First-principles data

ordered NiZn0.5Hg0.5Ga [P-4m2, tetragonal], 2 + 2 superlattice by r²SCAN -> density 9.016 g/cm³, mean distance to the nearest neighbour 2.477 Å, lattice constant a 4.210 Å, lattice constant c 10.87 Å, mean distance from Zn to its 10 nearest neighbours 2.697 Å, mean distance from Hg to its 10 nearest neighbours 2.777 Å
bcc Ag by r²SCAN -> density 10.24 g/cm³, lattice constant a 3.271 Å, mean distance from Ag to its 8 nearest neighbours 2.832 Å [observed: Ag (phase not stated): density = 10.5 g/cm³ (293 K, cubic)]
LaCoGa2Bi [P4/mmm, tetragonal] by r²SCAN -> density 8.009 g/cm³, mean distance to the nearest neighbour 2.590 Å, lattice constant a 4.713 Å, lattice constant c 5.098 Å, mean distance from Ga to its 2 nearest neighbours 2.357 Å
SnSb [Pmma, orthorhombic], 3 + 3 superlattice by r²SCAN -> density 7.036 g/cm³, mean distance to the nearest neighbour 3.088 Å, mean distance from Sn to its 6 nearest neighbours 3.114 Å, mean distance from Sb to its 6 nearest neighbours 3.126 Å [observed: SnSb (B1, Fm-3m): density = 6.94 g/cm³]
AlGaTe2 [P4/mmm], 1 + 1 superlattice by r²SCAN -> density 5.831 g/cm³, mean distance to the nearest neighbour 2.922 Å, lattice constant a 4.132 Å, lattice constant c 5.870 Å, mean distance from Ga to its 6 nearest neighbours 2.926 Å, mean distance from Al to its 6 nearest neighbours 2.926 Å
InBiTeSe [R-3m, rhombohedral], 2 + 2 superlattice by r²SCAN -> density 7.084 g/cm³, mean distance to the nearest neighbour 3.101 Å, lattice constant a 4.418 Å, lattice constant c 44.13 Å, mean distance from Te to its 6 nearest neighbours 3.216 Å, mean distance from Se to its 6 nearest neighbours 3.078 Å
PdPbSe [Pca2_1, orthorhombic] by r²SCAN -> density 9.690 g/cm³, mean distance to the nearest neighbour 2.627 Å, lattice constant a 6.499 Å, lattice constant b 6.344 Å, lattice constant c 6.527 Å, mean distance from Se to its 4 nearest neighbours 2.643 Å
ZrNbVMn [Pmma, orthorhombic], 2 + 2 superlattice by r²SCAN -> density 7.501 g/cm³, mean distance to the nearest neighbour 2.600 Å, lattice constant a 4.253 Å, lattice constant b 7.116 Å, lattice constant c 8.486 Å, mean distance from Nb to its 13 nearest neighbours 2.897 Å
RbLaS2 [R-3m] by PBEsol -> density 4.028 g/cm³, mean distance to the nearest neighbour 3.001 Å, lattice constant a 4.266 Å, lattice constant c 22.64 Å, mean distance from La to its 6 nearest neighbours 2.885 Å [observed: a = 4.296 Å (X-ray diffraction)]
ZnGa2Se2S2 [Cmm2], 1 + 1 superlattice by HSE06 -> density 4.480 g/cm³, mean distance to the nearest neighbour 2.348 Å, lattice constant a 7.474 Å, lattice constant b 7.645 Å, lattice constant c 5.538 Å, mean distance from Se to its 3 nearest neighbours 2.429 Å
VFeNi2 [P4/mmm] by PBEsol (remark: doubtful) -> density 8.628 g/cm³, mean distance to the nearest neighbour 2.432 Å, lattice constant a 3.439 Å, lattice constant c 3.649 Å, mean distance from Ni to its 12 nearest neighbours 2.482 Å
ordered Hf0.25Zr0.25Ti0.5Te2 [P2/m, monoclinic], 2 + 2 superlattice by r2SCAN+D3(BJ) -> density 6.677 g/cm³, mean distance to the nearest neighbour 2.802 Å, lattice constant a 6.725 Å, lattice constant b 3.884 Å, lattice constant c 26.40 Å, β of the conventional cell 90.06 °